We ran rev-vdW-DF2 on Hf2Ta3Pt in R-3m, #166 and found that its lowest zone-centre optic mode frequency (negative when imaginary) is 78.08 cm-1.
We ran HSE06 hybrid DFT on Ta3Ga4 in Immm and found that its D(E) averaged from about 0.4 eV below to about 0.4 eV above E_F is 0.347 states/eV per atom and its highest zone-center phonon frequency of the computed cell is 284.4 cm-1.
When Ti2GaN MAX phase is calculated with HSE06 hybrid DFT (remark: doubtful: it includes the strain energy of another functional's geometry), the E_form is -1.3 eV atom⁻¹.
When CsBrF6 in R-3m is calculated with mBEEF, the E_form is -1.6 eV atom⁻¹.
When Ag3Cd2BiO6 in C2/m, #12 is calculated with MACE-MPA-0 (machine-learned potential), the E_form is -0.8 eV atom⁻¹.
When ScTiMn4 in F-43m, #216 is calculated with LDA (VWN), the magnetic moment is 0.2 μ_B/atom.
We ran HSE06 hybrid DFT on FeP2 in I4/mcm, #140 and found that its calculated band gap is 0.0 eV. Experimentally, FeP2 (C18, Pnnm) has a band gap of 0.4 eV.
When antiperovskite Ca3AuN (+2.4% strain along the [001] axis, no transverse cell relaxation) is calculated with DFT (PBEsol) (remark: without LO-TO splitting), the maximum zone-center phonon frequency (no LO-TO splitting) is 331 cm-1.
We ran DFT-LDA on WTiSiGe in Pmm2, #25 and found that its D(E) averaged from about 0.2 eV below to about 0.2 eV above E_F is 0.414 states/eV per atom.
We ran r2SCAN meta-GGA on FeIr5 in Cmmm, #65 and found that its D(E) averaged from about 0.4 eV below to about 0.4 eV above E_F is 0.904 states/eV per atom and its highest spin magnetic moment among all atomic sites is 3.241 Bohr magnetons.
We ran DFT (PBEsol) on In5GaAsPSb4 in Cm, #8 (+1% [100] uniaxial strain) and found that its lowest zone-centre optic mode frequency (negative when imaginary) is 30.64 cm-1.
When ordered Pt2Ge0.5Si0.5 in P4/mmm, #123 is calculated with AM05, the volume per atom is 16 Å^3/atom.
When TaPbP in P4/nmm, #129 is calculated with RPA@r2SCAN, the E_form is 0.3 eV atom⁻¹.
When ordered Ba0.75Sr0.25C2 in C2, #5 is calculated with DFT (PBEsol), the total (electronic + ionic) dielectric constant is 10.
When Ca2Cd3ZnO6 in C2, #5 is calculated with HSE06 hybrid DFT (remark: doubtful), the reciprocal of the direction-averaged inverse hole effective mass is 1.948 m_e.
We ran PET-OMat-S (machine-learned potential) on ordered HgS0.5Se0.5 in I-42d, #122 and found that its volume per atom is 29 Å^3/atom.
When CuV2O6 in P-1, #2 is calculated with DFT (PBEsol), the a is 3.587 angstrom, the b is 4.967 angstrom, the c lattice constant is 6.729 angstrom, the theoretical density is 3.811 g/cm^3, the ⟨d_NN⟩ is 1.731 angstrom and the mean separation ⟨d⟩ between vanadium and its 5 closest neighbors is 1.813 angstrom. Experiment gives it a = 3.543 Å (diffraction, on the paper's own axes).
When WRh in P4/mmm, #123 is calculated with r2SCAN meta-GGA, the bulk modulus is 317 GPa.
We ran PET-OMat-S (machine-learned potential) on KCu2As2 in I4/mmm, #139 and found that its bulk modulus is 57 GPa.
We ran rev-vdW-DF2 on Cr3IrN in Pm-3m, #221 and found that its D(E) averaged from about 0.4 eV below to about 0.4 eV above E_F is 1.206 states/eV per atom.
When Zr2Co in I4/mcm is calculated with DFT (PBEsol), the lowest zone-centre optic mode frequency (negative when imaginary) is 72.84 cm-1.
When Sr3BrCl5 in Amm2, #38 (with the lattice vectors of Ba3BrCl5) is calculated with DD-RSH-CAM, the calculated band gap is 7.7 eV.
When LaTaO4 in P2/c is calculated with HSE06 hybrid DFT, the calculated E_g (direct) is 5.825 eV.
We ran HSE06 hybrid DFT on Mg3CuAg2 in P4/mmm and found that its E_form is -0.2 eV atom⁻¹.
When In3GaSe3S in Cm, #8 (+1.5% strain along the [001] axis, no transverse cell relaxation) is calculated with HSE06+D3(BJ), the lowest zone-centre optic mode frequency (negative when imaginary) is 45.27 cm-1.
When Ti3S2Se4 in P3m1, #156 is calculated with rVV10, the volume per atom is 22 Å^3/atom.
When RhRu in Pm-3m (on the lattice of RhAl) is calculated with MS-PBEl, the D(E) averaged from about 0.2 eV below to about 0.2 eV above E_F is 2.003 states/eV per atom and the average band velocity magnitude at E_F is 3.155 10⁵ m/s.
When Cd3HgTe4 in R3m (at 2 GPa) is calculated with HSE12, the volume per atom is 34 Å^3/atom.
We ran DFT (PBEsol) on InBP2 in R3m (+2.4% uniaxial strain along [1-100]) and found that its calculated band gap is 0.0 eV.
We ran HSE06 hybrid DFT on HfTiZn in P4/nmm, #129 and found that its bulk modulus is 114 GPa.
We ran r2SCAN+SOC on Ta2TiMo9 in Immm, #71 and found that its volume per atom is 16 Å^3/atom.
We ran SevenNet-0 (machine-learned potential) on Ba3B2Hf3O12 in P-62m, #189 (remark: without LO-TO splitting) and found that its maximum zone-center phonon frequency (no LO-TO splitting) is 1310 cm-1.